Calculated properties

GGA-PBE run on Pt2BeAg [Fm-3m] finished: volume = 14.5 Å³/atom
PET-OMAD-S (machine-learned potential) run on Li2TaNbO6 [R3], +2% uniaxial strain along [0001] finished: energy relative to the unstrained cell = 2.642 meV/atom, uniaxial stress, positive in tension = 4.035 GPa
GGA-PBEsol run on CoFe [Pmm2] finished: volume = 10.9 Å³/atom [measured: CoFe (Pm-3m): volume 11.66 Å³/atom (diffraction)]
GGA-PBE run on PrGa2Al2 [I4/mmm] finished: density = 5.538 g/cm³, mean distance to the nearest neighbour = 2.704 Å, lattice constant a = 4.231 Å, lattice constant c = 11.20 Å, mean distance from the Pr site to its 16 nearest neighbours = 3.378 Å
GGA-PBEsol run on Fe2AlO4 spinel [Fd-3m], -0.75% biaxial strain in the (111) plane finished: density of states within about 0.4 eV of the Fermi level = 0.462 states/eV per atom, spin polarisation near the Fermi level = -62.07 %, largest spin moment on one atom = 3.838 μB, energy relative to the unstrained cell = 1.212 meV/atom, mean in-plane stress, positive in tension = -2.365 GPa
PBE+D3(BJ) run on beta-GaSe, +1.6% biaxial strain in the (0001) plane finished: strain normal to the (0001) plane = -0.918 %
PBE+D3 run on Cd3HgS3Se [Pm], +3% uniaxial strain along [001], other dimensions held finished: hole mass (harmonic mean over directions) = 0.194 m_e, energy relative to the unstrained cell = 5.593 meV/atom, uniaxial stress, positive in tension = 2.235 GPa
PET-OMat-S (machine-learned potential) run on Sr2FeOsO6 [P4/mmm] finished: bulk modulus = 152 GPa
WC+SOC run on MoP [P-6m2] finished: density of states within about 0.2 eV of the Fermi level = 0.409 states/eV per atom, mean Fermi velocity = 5.980 10⁵ m/s
r²SCAN run on Al8P2As3Sb3 [P3m1], +2.4% uniaxial strain along [0001] finished: theoretical smallest direct gap = 0.650 eV
mBJ run on ordered W0.75Mo0.25O3 [Cm] (remark: doubtful) finished: electron effective mass = 0.54 m_e
PBE+D3(BJ) run on Bi2Pd [I4/mmm] finished: lattice constant a = 3.374 Å, lattice constant c = 12.68 Å, density = 12.07 g/cm³, mean distance to the nearest neighbour = 2.967 Å [measured: a = 3.37, c = 12.96 Å (powder X-ray diffraction), density 11.87 g/cm³ (β, X-ray density)]
GGA-PBE run on BeSc2P2S [P-6m2] finished: volume = 21.4 Å³/atom
SevenNet-l3i5 (machine-learned potential) run on Ta3Mo2 [Fmmm] finished: volume = 17.3 Å³/atom
r²SCAN run on Bi4AsO4I [C2/m], -1.5% uniaxial strain along [001] finished: longest distance from Bi to its first shell of neighbours = 2.449 Å, mean transverse strain = 0.331 %
SevenNet-l3i5 (machine-learned potential) run on Mg2InGaO5 [P6_3/mmc] finished: volume = 12.2 Å³/atom